Calculations on α-cristobalite GeO2 [P41212] with GLLB-SC yield a theoretical band gap Eg of 6.3 eV. Experimentally, GeO2 (rutile, P42/mnm) has a band gap of 4.68 eV.
With PET-MAD-S 1.6 (machine-learned potential), we obtain for RbC8 [P6/mmm] (-2% biaxial strain in the (0001) plane) an elastic strain energy of 19.21 meV per atom and a mean in-plane stress σ∥ (positive = tensile) of -12.35 GPa.
Calculations on ZrSiTe [P4/nmm] (+1% biaxial strain in the (100) plane) with LDA yield a mean atomic volume of 20 Å^3/atom. Experimentally, unstrained ZrSiTe (P4/nmm) has a volume of 21.66 Å³/atom (295 K, diffraction).
With rev-vdW-DF2, we obtain for AlBN2 [Amm2] (at 4 GPa) a lattice parameter a of 2.789 Å, a lattice parameter b of 5.659 Å, a unit-cell edge length c of 4.977 Å, a volumetric mass density of 2.782 g/cm^3, a mean nearest-neighbour distance of 1.532 Å and a min. N–1NN distance of 1.412 Å.
Calculations on FeHgCsF6 [Imma] with PBE+U yield a lattice parameter a of 7.815 Å, a lattice parameter b of 7.830 Å and a unit-cell edge length c of 10.82 Å.
With PET-MAD-S 1.6 (machine-learned potential), we obtain for Sn6Si5C [P3m1] a lowest zone-center optical phonon frequency (negative if imaginary) of 12.99 1/cm.
With r²SCAN, we obtain for ordered Ta0.5Nb0.5N [C2/m] a min. Ta–1NN distance of 2.067 Å and a longest Ta–X distance (X = first-shell neighbor) of 2.252 Å.
Calculations on HfSi3C4 [P3m1] (at 5 GPa) with PBE (remark: doubtful) yield a CBM effective mass of 0.81 m0.
With rev-vdW-DF2, we obtain for PtHfS4 [P2/m] (+1.6% uniaxial strain along [001], other dimensions held) a theoretical smallest valence-to-conduction band gap at the same k-point of 0.939 eV.
With PBEsol, we obtain for LaBiGa2O6 [R32] a theoretical band gap Eg of 2.3 eV.
With PBEsol, we obtain for Ta2ScLaO8 [P2] a mean atomic volume of 13 Å^3/atom.
With PBEsol, we obtain for In6P3As2Sb [P3m1] a formation energy per atom of -0.1 eV per atom.
With r²SCAN, we obtain for SnIn2Pd9 [P-3m1] a formation energy per atom of -0.5 eV per atom.
With r²SCAN, we obtain for InLaSb [I41md] (at 1.5 GPa) a mean atomic volume of 30 Å^3/atom.
Calculations on a two-dimensional (2D) nanosheet of ReWTe4 with PBE (remark: doubtful) yield a formation energy per atom of 0.0 eV per atom.
Calculations on LuLaTl2S4 [C2/m] (on the lattice of Cs2LaLuS4) with r²SCAN yield a hole effective mass (harmonic mean over directions) of 0.651 m0.